DFT results

Crystal; Symmetry; System; observed; Functional; Remark; Result
tungsten technetium silicide (W42Tc6Si11); P4mm, no. 99; -; -; DFT (r2SCAN); -; net moment 0.00 μB per atom
Pb2Lu11Y11O36; Pm; -; -; DFT (r2SCAN); -; energy of formation -3.56 eV per atom
lithium calcium titanium oxide (Li2CaTiO4); P3121, no. 152; -; -; hybrid DFT (HSE06); -; calculated least direct gap 6.37 eV
thallium lead sulfide (Tl2Pb2S3); R-3m, no. 166; -; -; r²SCAN+rVV10; -; calculated band gap 0.46 eV
ordered Ag5Ga0.5Al2.5F14; P4/m, no. 83; -; -; r²SCAN+rVV10; -; net moment 0.00 μB per atom
zirconium niobium carbide (ZrNbC2); P63/mmc, no. 194; anion: C; -; DFT (r2SCAN); -; energy of hydrolysis to CH4 -2.41 eV per H₂O
orthorhombic NdGaO3; -; -; smallest direct gap = 6.29 eV (generalized ellipsometry); hybrid DFT (HSE06); 4f levels left out; calculated least direct gap 5.63 eV
Zn5S3F4; P21212, no. 18; -; -; DD-r²SCANH with spin-orbit coupling; -; calculated band gap 3.79 eV